## MgAl2S4 [R-3m]
rev-vdW-DF2 results
calculated band gap: 2.06 eV
experimental value: MgAl2S4 (Pnma): band gap 4.14 eV (single crystal, 300 K, optical energy gap)

## BeCu4S4Te [R3m]
HSEsol results
calculated band gap: 0.00 eV